| crystal | space group | theory | result | expt. |
|---|---|---|---|---|
| ZnMnO2 | I-42d | HSE06 | electronic permittivity 3.93; refractive index 1.98; birefringence 0.003; reflectance below the gap 0.108; electronic polarisability 5.90 Å³ per formula unit | - |
| columbite CaNb2O6 | - | r²SCAN | electronic permittivity 4.37; ionic permittivity 14.7; refractive index 2.09; birefringence 0.122; reflectance below the gap 0.125; electronic polarisability 14.3 Å³ per formula unit | refractive index = 2.19 (along c, immersion in S-Se melts) |
| IrP3O9 | P-1 | HSE06 | electronic permittivity 2.65; refractive index 1.63; birefringence 0.105; reflectance below the gap 0.057; electronic polarisability 15.3 Å³ per formula unit | - |
| Ca3AsBr3 | Pm-3m | HSE06 | electronic permittivity 4.38; refractive index 2.09; birefringence 0.000; reflectance below the gap 0.125; electronic polarisability 25.8 Å³ per formula unit | - |